Simulation summary

formula; symmetry; case; experiment; functional; remark; result
Ba1 O6 Sr1 Ta1 Zr1; P4/nmm, No. 129; -; -; r²SCAN+SOC; -; density of states within about 0.4 eV of the Fermi level 0.198 states/eV per atom
Ge4Si7C; P3m1; -; -; PET-MAD-S 1.6 (machine-learned potential); without LO-TO splitting; highest zone-center phonon frequency 671 cm-1
ordered Rb0.5K0.5AgTe; P-3m1, No. 164; -; -; r2SCAN; -; volume 33.1 Å³/atom
NiB4; R-3m; +1.6% biaxial strain in the (0001) plane; -; r2SCAN; -; "lattice constant a 2.949 Å; lattice constant c 14.81 Å; density 4.551 g/cm³; mean distance to the nearest neighbour 1.752 Å; shortest distance from Ni to its first shell of neighbours 2.039 Å; longest distance from Ni to its first shell of neighbours 2.094 Å"
Rh1 Ti2 V3; R-3m, No. 166; -; -; HSE06; -; computed band gap 0.00 eV
Al1 Ga4 Ir1; I4/mcm, No. 140; biaxially strained by -2.4% in the (001) plane; -; r²SCAN+rVV10; -; "energy relative to the unstrained cell 10.32 meV/atom; mean in-plane stress, positive in tension -4.343 GPa"
Pb3 Se3 Te4 Zn4; R3m, No. 160; -; -; HSE06; -; computed smallest direct gap 1.119 eV
C5H4N2O3S2; P-1; at 1 GPa; -; HISS; -; computed smallest direct gap 3.699 eV
ordered Si0.2Ge0.8; R-3m, No. 166; at 4.5 GPa; -; mBJ; -; hole mass (harmonic mean over directions) 0.153 m_e
ordered GaTe0.5Se0.5; P3m1, No. 156; -; GaTe0.5Se0.5 (alloy, monoclinic, C2/m): band gap 1.8 eV (nanostructure, photoluminescence); evGW0@r²SCAN; -; computed band gap 1.57 eV
Cu2 Li1 P2 Sm1; P-3m1, No. 164; -; -; PET-OMat-S (machine-learned potential); -; volume 15.5 Å³/atom
V2AuAl; I4/mmm; -; -; PBEsol; -; "density of states within about 0.2 eV of the Fermi level 0.718 states/eV per atom; shear modulus (Hill average) 56.77 GPa; Young's modulus (Hill average) 154.5 GPa; elastic constant C11 222.9 GPa; elastic constant C12 214.0 GPa; elastic constant C13 119.5 GPa"
Cu4AuIn; C2/m; -; -; r2SCAN; -; volume 14.1 Å³/atom
Hf4CdC3; P63/mmc; -; -; PET-OMAD-S (machine-learned potential); without LO-TO splitting; highest zone-center phonon frequency 627 cm-1
K2 O9 Ti4; C2/m, No. 12; at 12 GPa; K2 O9 Ti4 (C2/m) at ambient pressure: band gap 3.54 eV (optical absorption edge); DD-r²SCANH; -; computed smallest direct gap 5.962 eV
Sc3Ag2Cu; P-3m1; -; -; HSE06; -; formation energy -0.27 eV/atom
TaCoP; Pnma; -; -; r2SCAN; -; "density 12.01 g/cm³; mean distance to the nearest neighbour 2.338 Å; lattice constant a 6.082 Å; lattice constant b 3.568 Å; lattice constant c 6.903 Å; mean distance from the Co site to its 12 nearest neighbours 2.593 Å"
Ca1 Pt2 Sn1 Zn1; P4/nmm, No. 129; -; -; AM05; -; volume 19.7 Å³/atom
In2 S3; Cc, No. 9; under uniaxial strain of -4.5% in the [010] direction, other dimensions fixed; -; MACE-MPA-0 (machine-learned potential); -; "energy relative to the unstrained cell 8.056 meV/atom; uniaxial stress, positive in tension -2.190 GPa"
Mn1 N1 S1 Sc1; P4/mmm, No. 123; -; -; mBEEF; -; "density of states within about 0.2 eV of the Fermi level 0.216 states/eV per atom; mean Fermi velocity 5.912 10⁵ m/s; spin polarisation near the Fermi level 14.07 %; largest spin moment on one atom 4.212 μB"
C4 N5 Se3; P-1, No. 2; -; -; rVV10; -; volume 14.6 Å³/atom
Ti5Ru7; P-3m1; -; -; r²SCAN-L; -; computed band gap 0.00 eV
MnFe2Al; P4/mmm; -; -; r2SCAN; doubtful; bulk modulus 152 GPa
B2 CuTi; Pm-3m, No. 221; -; -; LDA (VWN); -; net magnetic moment 0.35 μB/atom
Cr1 Pt6 Zr1; P4/mmm, No. 123; -; -; PBEsol; -; computed band gap 0.00 eV
Ag1 C1 N1 O1; R3m, No. 160; -; -; SCAN; -; computed smallest direct gap 1.961 eV
Cd1 Pb7 Te8; R3m, No. 160; -; -; BEEF-vdW; -; computed band gap 0.46 eV
ordered Sc0.25Al0.75N; R3m, No. 160; -; -; r2SCAN; -; "density 3.314 g/cm³; mean distance to the nearest neighbour 1.913 Å; lattice constant a 3.166 Å; lattice constant c 31.51 Å; mean distance from the Sc site to its 4 nearest neighbours 2.051 Å"
ordered Fe3Ga0.5Al0.5; P4/mmm, No. 123; -; -; r2SCAN; -; "lattice constant a 3.638 Å; lattice constant c 7.300 Å; density 7.422 g/cm³; mean distance to the nearest neighbour 2.572 Å"
B1 Ga4 P5; I-4m2, No. 119; -; -; GFN1-xTB (tight binding); -; "shear modulus (Hill average) 42.76 GPa; Young's modulus (Hill average) 109.1 GPa; elastic constant C11 143.1 GPa; elastic constant C12 37.24 GPa; elastic constant C13 59.14 GPa; elastic constant C33 131.9 GPa"
Co1 Ir2 Zr4; R-3m, No. 166; at 8 GPa; -; r2SCAN; -; net magnetic moment 0.18 μB/atom
Ni7 Si1; Fm-3m, No. 225; uniaxial strain ∥ [111]: -1.2%; -; PBEsol; -; net magnetic moment 0.32 μB/atom